Computed values

InAl2C in R-3m was studied in PBEsol, where its K0 equals 103 GPa.
Within LDA+SOC, LiPtPd2 in P4/mmm is found to have a density of states within about 0.2 eV of the Fermi energy of 0.826 states/eV per atom and an avg. Fermi velocity vF of 3.555 10⁵ m/s.
Within B3LYP, Cs2InBiBr6 in Fm-3m is found to have a calculated bandgap of 1.81 eV.
C6Cl4S4 in P21/c was studied in PBEsol+D3(BJ), where its electron band mass equals 1.45 m0.
MnRuI6 in C2/m was studied in HSE06, where its net spin moment equals 0.87 μB/atom.
hcp argon (at 4 GPa) was studied in HISS, where its electron band mass equals 0.49 m0. As measured, Ar (solid, Fm-3m) at ambient pressure has an electron mass of 0.45 m_e (from Wannier series of methyl iodide impurity, impurity absorption spectra).
Within r2SCAN, BeCd3Se2Te2 in Pmm2 (remark: doubtful: two programs disagree under PBEsol) is found to have a cell volume per atom of 28.6 A^3/atom.
C14 YOs2 (+1.2% (0001) biaxial strain) was studied in PET-OMAD-S (machine-learned potential), where its cell volume per atom equals 17.7 A^3/atom.
Within PBEsol, Zr3Ge4 in Cmcm (-1% biaxial strain in the (100) plane) is found to have a cell volume per atom of 18.1 A^3/atom.
Within r2SCAN+rVV10, InB2N3 in P63/m is found to have a harmonic average of the effective mass of holes over crystal directions of 1.641 m0.
YPd2Bi in P4/mmm (P4/mmm site ordering, fraction of unlike pairs = 33%) was studied in MGGAC (remark: doubtful), where its density of states within about 0.4 eV of the Fermi energy equals 0.511 states/eV per atom.
Within PBEsol, Nb5W4 in I4/mmm is found to have a density of states within about 0.2 eV of the Fermi energy of 0.748 states/eV per atom.
GaAl2P3 in Cc was studied in LDA, where its cell volume per atom equals 20.1 A^3/atom.
Pt5Cu7 in Cm was studied in SevenNet-0 (machine-learned potential), where its G_VRH equals 46.58 GPa, its polycrystalline Young's modulus (Hill) equals 128.5 GPa, its isotropic Poisson ratio (VRH) equals 0.380, its polycrystalline longitudinal sound velocity equals 4.055 km s⁻¹, its transverse sound velocity vt of the polycrystalline aggregate equals 1.787 km s⁻¹ and its θD from the mean sound velocity equals 252.4 K.
Within revPBE0, Hg4SSe2Te in Pmm2 (remark: doubtful: it includes the strain energy of another functional's geometry) is found to have an energy relative to the P-4m2 ordering of 1.638 meV/atom.
BaV3O8 in C2/m was studied in HSE06, where its largest local magnetic moment (spin contribution) equals 0.936 μ_B.
Within optB88-vdW, C2N2O6S2 in C2/c (at 6 GPa) is found to have an electron band mass of 2.68 m0.
Within PBEsol, CuNbO3 in C2/m is found to have a cell volume per atom of 13.8 A^3/atom. In experiments on it, the volume is 13.54 Å³/atom (diffraction).
MoB4 in Immm was studied in PBEsol, where its θD from the mean sound velocity equals 1091 K.
Within AM05, NbCr6Mo in P4/mmm is found to have a density of states within about 0.2 eV of the Fermi energy of 0.540 states/eV per atom.
KB2BiO6 in R-3 was studied in HSE06, where its formation energy per atom equals -1.87 eV atom⁻¹.
Ag2HgPbSe4 in Pmn21 was studied in SevenNet-0 (machine-learned potential), where its K0 equals 41 GPa.
Pb4Zr3O10 in I4/mmm was studied in r2SCAN, where its formation energy per atom equals -2.51 eV atom⁻¹.
Within r2SCAN, In3Al4P4Bi3 in R3m is found to have a D_calc of 5.197 g/cm³, a ⟨dNN⟩ of 2.551 Å, an a of 3.810 Å, a c-axis lattice parameter of 91.73 Å and an average distance from the Bi site to its 4 nearest neighbors of 3.280 Å.
Within r2SCAN, Au2InPd7Sn2 in Cm (at 20 GPa) is found to have a density of states within about 0.4 eV of the Fermi energy of 0.349 states/eV per atom.
Within SG4, CeNiAl in P-62m (on the lattice of CeNiCd) (remark: doubtful: the average over energy may be far from the value at the Fermi level itself, and can even change the other way) is found to have a density of states within about 0.2 eV of the Fermi energy of 1.992 states/eV per atom.
Within PBEsol, In3Al3As4P2 in Cm is found to have a harmonic average of the effective mass of holes over crystal directions of 0.188 m0.
alpha-Sr2CrO4 in I4/mmm was studied in r2SCAN, where its density of states within about 0.2 eV of the Fermi energy equals 0.417 states/eV per atom, its near-EF spin polarization equals 100 % and its largest local magnetic moment (spin contribution) equals 1.993 μ_B.
Within PBEsol, Mo5Ni2 in C2/m is found to have a cell volume per atom of 14.1 A^3/atom.
MoPd2Cu in Fmmm was studied in MACE-MPA-0 (machine-learned potential), where its cell volume per atom equals 14.5 A^3/atom.
Within TM, LaPtAlGe in Cmcm (remark: doubtful: it includes the strain energy of another functional's geometry) is found to have a formation energy per atom of -1.01 eV atom⁻¹.
Within PET-OMat-S (machine-learned potential), Co2Ni2In2BiSb in Pm is found to have a formation energy per atom of 0.02 eV atom⁻¹.